Computed values

At the evGW@r2SCAN level, CsKZn2P2 (P-3m1) shows a calculated minimum direct energy gap of 1.870 eV.

According to r2SCAN+rVV10, TlCuS (P4/nmm) (keeping the TlCuSe lattice) has a calculated minimum direct energy gap of 0.960 eV.

At the GW (G₀W₀@PBE) level, ZnTe (P3m1) shows a calculated minimum direct energy gap of 2.352 eV. When ZnTe (F-43m) is measured, the band gap is 2.28 eV (298 K).

According to M06-2X, AlBNP (P3m1) has a calculated minimum direct energy gap of 4.565 eV.

At the MGGAC level, Sr2CdI6 (P-31m) (at a pressure of 1.5 GPa) shows a calculated minimum direct energy gap of 3.375 eV.

According to HSE, LiO (C2/m) (-3.6% uniaxial strain along [010], other dimensions held) has a calculated minimum direct energy gap of 5.059 eV. Experimentally, unstrained LiO (P63/mmc) has an optical gap of 3.0 eV (powder, 295 K, UV/Vis diffuse reflectance).

At the HSE06+D3 level, solid hydrogen peroxide (HO) (+0.8% equibiaxial strain in (110)) shows a calculated minimum direct energy gap of 7.306 eV, an energy difference ΔE with respect to the unstrained lattice of -0.168 meV/atom and an average of the two in-plane principal stresses (tension taken as positive) of 0.330 GPa.

At the MS1 level, LiNbRhGa (F-43m) shows a calculated minimum direct energy gap of 1.152 eV.

According to HSE, Y3Sc2In2N7 (I4/mmm) has a calculated minimum direct energy gap of 1.323 eV.

At the DD-r2SCANH level, GeS2 (I-42d) (at 2 GPa) shows a calculated minimum direct energy gap of 4.162 eV.

According to rev-vdW-DF2, tetragonal perovskite PbTiO3 (-2% [100] uniaxial strain) has a calculated minimum direct energy gap of 2.838 eV.

According to DFT-LDA, ZrSi5N8 (R-3m) has a calculated minimum direct energy gap of 1.428 eV.

According to r2SCAN+SOC, In3Al2P3As2 (R3m) (at 1.5 GPa) has a calculated minimum direct energy gap of 1.160 eV.

At the DD-RSH-CAM level, GeH4 (I-43m) shows a calculated minimum direct energy gap of 10.15 eV.

According to HSE06+D3(BJ), Sn4TiS4Se6 (P3m1) (+2.25% equibiaxial strain in (0001)) has a calculated minimum direct energy gap of 0.930 eV, an energy difference ΔE with respect to the unstrained lattice of 10.61 meV/atom and an average of the two in-plane principal stresses (tension taken as positive) of 3.195 GPa.

At the r²SCAN level, Al2AsSb (P3m1) (+1% biaxial strain in the (0001) plane, other dimensions held) shows a calculated minimum direct energy gap of 0.669 eV.

According to HSE, Cu3O (P-31m) (remark: doubtful) has a calculated minimum direct energy gap of 0.862 eV.

According to HISS, PbAl2S4 (I422) has a calculated minimum direct energy gap of 3.658 eV, a direction-averaged hole mass m_h (harmonic mean) of 1.036 m0, an arithmetic mean of the Voigt and Reuss shear moduli of 24.65 GPa, a Hill Young's modulus E_H of 62.48 GPa, a C11 of 63.42 GPa and a C12 of 31.38 GPa.

According to sX-LDA, Cd2Mg2S3Se (Pmm2) has a calculated minimum direct energy gap of 2.320 eV.

At the HSE level, CdSe (R3m) (-3% uniaxial strain along [1-100], other dimensions held) shows a calculated minimum direct energy gap of 1.516 eV, an energy difference ΔE with respect to the unstrained lattice of 6.093 meV/atom and a longitudinal stress in uniaxial tension (+) or compression (−) of -2.259 GPa. Measurements on unstrained CdSe (hexagonal, P63mc) find a band gap of 1.7 eV.

According to GGA-PBEsol, ordered Mg0.75Hg0.25O (P3m1) has a calculated minimum direct energy gap of 0.234 eV.

At the MS-B86bl level, K2PbGeBr6 (R3) (at 6 GPa) shows a calculated minimum direct energy gap of 2.097 eV.

According to DD-PBE0, Rb2PbZnF6 (Fm-3m) (at a pressure of 7.5 GPa) has a calculated minimum direct energy gap of 8.034 eV.

At the BLYP level, Sr2HgP2 (I4/mmm) shows a calculated minimum direct energy gap of 0.900 eV.